According to HSE06, ScNaCs2I6 (Fm-3m) has a calculated min. direct gap of 3.37 eV. In the lab, it shows an optical gap of 3.1 eV (powder, diffuse reflectance).
At the HSE06 level, InMg2AsN4 (Pmn21) shows a calculated min. direct gap of 3.08 eV, a density of 4.81 g/cc and a decomposition energy ΔE_d (compound minus competing phases) of 12 meV atom⁻¹.
At the HSE06 level, Y4Te3Se2S2 (C2/m) shows a calculated min. direct gap of 2.13 eV and a calculated SOC-corrected band gap of 1.99 eV.
According to HSE06, Ba7B4S13 (C2/c) has a calculated min. direct gap of 3.48 eV, a density of 3.75 g/cc and a decomposition energy ΔE_d (compound minus competing phases) of -4 meV atom⁻¹.
According to HSE06, monazite-type BiPO4 has a calculated min. direct gap of 5.44 eV.
According to HSE06+D3, HgAg2GeTe2S2 (C2) has a calculated min. direct gap of 0.93 eV, a density of 6.52 g/cc and a decomposition energy ΔE_d (compound minus competing phases) of 61 meV atom⁻¹.
At the HSE06 level, Mg2Si2As3P (C2) shows a calculated min. direct gap of 1.84 eV, a density of 3.29 g/cc and a decomposition energy ΔE_d (compound minus competing phases) of 3 meV atom⁻¹.
According to HSE06, Ag2HgGeTe3S (Cm) has a calculated min. direct gap of 0.75 eV and a calculated SOC-corrected band gap of 0.60 eV.
At the HSE06 level, VBeS3 (Cmc21) shows a calculated min. direct gap of 1.59 eV.
According to HSE06, GaSi2As (I-42d) has a calculated min. direct gap of 1.20 eV.
At the HSE06 level, Cu2HgGeTe3S (Cm) shows a calculated min. direct gap of 0.52 eV, a density of 6.39 g/cc and a decomposition energy ΔE_d (compound minus competing phases) of 32 meV atom⁻¹.
According to r2SCAN+rVV10, AlYSe3 (Cmcm) has a calculated min. direct gap of 1.27 eV.
According to HSEsol, CdBaSbF (P4/nmm) has a calculated min. direct gap of 0.84 eV, a calculated SOC-corrected band gap of 0.60 eV, a density of 6.47 g/cc and a decomposition energy ΔE_d (compound minus competing phases) of -17 meV atom⁻¹.
According to HSE06, CdHg2Se3 (Cc) has a calculated min. direct gap of 0.37 eV.
According to r2SCAN+U, Ga2MnO4 (Imma) has a calculated min. direct gap of 0.41 eV and a calculated SOC-corrected band gap of 0.40 eV.
According to HSE06, Ba3OTe2 (P4/nmm) has a calculated min. direct gap of 1.36 eV.
At the r2SCANh level, mullite-type Ga4Bi2O9 shows a calculated min. direct gap of 4.23 eV, a calculated SOC-corrected band gap of 4.04 eV, a density of 7.20 g/cc and a decomposition energy ΔE_d (compound minus competing phases) of -23 meV atom⁻¹. Measurements on it find a band gap of 2.75 eV (powder).
According to HSE06, ZrGe2O6 (Pbcn) has a calculated min. direct gap of 4.87 eV and a calculated SOC-corrected band gap of 4.87 eV.
According to r2SCANh, Sr2BaO3 (P-3m1) has a calculated min. direct gap of 3.95 eV, a calculated SOC-corrected band gap of 3.91 eV, a density of 5.42 g/cc and a decomposition energy ΔE_d (compound minus competing phases) of 20 meV atom⁻¹.
According to HSE06, spodumene (AlLiSi2O6) has a calculated min. direct gap of 7.64 eV.
At the HSE06 level, AlLaCaO4 (I4mm) shows a calculated min. direct gap of 4.93 eV and a calculated SOC-corrected band gap of 4.48 eV.
According to r2SCAN+rVV10, PaCl4F (I4/m) has a calculated min. direct gap of 2.68 eV.
At the r2SCANh level, Sc4In2O9 (P-3c1) shows a calculated min. direct gap of 5.33 eV, a density of 5.12 g/cc and a decomposition energy ΔE_d (compound minus competing phases) of 43 meV atom⁻¹.
At the HSE06 level, Ga2Sr3O6 (I4/mmm) shows a calculated min. direct gap of 3.59 eV, a calculated SOC-corrected band gap of 2.86 eV, a density of 5.54 g/cc and a decomposition energy ΔE_d (compound minus competing phases) of 40 meV atom⁻¹.